With r2SCAN, we obtain for ZnV2O4 in I41/amd (at 6 GPa) a DOS within ~0.4 eV of EF of 0.448 states/eV per atom and a highest spin moment of any atom of 1.663 μ_B. When ZnV2O4 (I41/amd) at ambient pressure is measured, the ordered moment is 0.65 μB (for V, 1.8 K, neutron powder diffraction). With r2SCAN, we obtain for monoclinic Mn1 O3 Sr2 in C2/c, monoclinic (-1% biaxial strain in the (001) plane) (remark: not the ground state; doubtful) a harmonic average of the effective mass of holes over crystal directions of 4.295 m₀. Calculations on rhombohedral Cs2 Cu1 K1 Rb2 Sb2 in R-3m, rhombohedral with OFR2 (remark: doubtful) yield a harmonic average of the effective mass of holes over crystal directions of 1.839 m₀. With MACE-MPA-0 (machine-learned potential), we obtain for tetragonal Cl4 Cu2 Zn1 in I-42m, tetragonal (remark: without LO-TO splitting) a top zone-centre optical mode of 263 1/cm. Calculations on orthorhombic As1 Lu6 S4 in Cmcm, orthorhombic with SevenNet-l3i5 (machine-learned potential) yield a frequency of the lowest Γ-point optical mode (negative values denote imaginary frequencies) of -39.28 1/cm. With r2SCAN, we obtain for Ni4V2Ge5 in Ibam a volume of 14 Å^3/atom. Calculations on simple cubic Si (+2.25% biaxial strain in the (001) plane) with PBEsol (remark: doubtful: the k-mesh, or the interpolation on it, may be too coarse) yield a volume of 17 Å^3/atom. Experiment gives unstrained Si (Fd-3m) a volume of 20.02 Å³/atom (300 K, diffraction). With AM05, we obtain for tetragonal Au1 Ni1 Pt1 Zn1 in P4/mmm, tetragonal (no spin) (remark: doubtful: it includes the strain energy of another functional's geometry) a total energy relative to the FM-initialised calculation of -4.15 meV per Ni atom. With r2SCAN+D3(BJ), we obtain for monoclinic C2H4N4 in P2_1/c, monoclinic (at 0.5 GPa) a harmonic average of the effective mass of holes over crystal directions of 4.872 m₀. Calculations on monoclinic As1 Ba1 Sb1 in P2_1/m, monoclinic (+0.5% uniaxial strain along [001]) with MACE-MPA-0 (machine-learned potential) yield a strain energy Es of 0.113 meV per atom and a uniaxial stress σ (positive in tension) of 0.223 GPa. Calculations on rhombohedral Pd2 Si2 Ti1 Zr1 in R3m, rhombohedral (+1.6% biaxial strain in the (11-20) plane) with HSE06 yield a computed direct band gap of 1.603 eV, a median optical excitation energy of 3.449 eV, a strain energy Es of 7.052 meV per atom and a mean biaxial stress (tension positive) of 4.127 GPa. Calculations on trigonal Al1 B2 Ga1 P4 in P3m1, trigonal with rVV10 (remark: doubtful: it includes the strain energy of another functional's geometry) yield a formation enthalpy of -0.2 eV per atom. Calculations on triclinic C8H7BrO2 in P-1, triclinic (+1% biaxial strain in the (001) plane) with rVV10 (remark: doubtful) yield a harmonic average of the effective mass of holes over crystal directions of 3.086 m₀. Calculations on tetragonal La1 Sb5 Y4 in I4/m, tetragonal with r2SCAN yield a DOS within ~0.2 eV of EF of 0.109 states/eV per atom. Calculations on monoclinic Co1 Sc5 in C2/m, monoclinic (+0.5% biaxial strain in the (001) plane) with r2SCAN yield a volume of 22 Å^3/atom. With WC, we obtain for orthorhombic Al2 Ni1 Pd6 in Fmmm, orthorhombic (remark: doubtful: it includes the strain energy of another functional's geometry) a formation enthalpy of -0.6 eV per atom.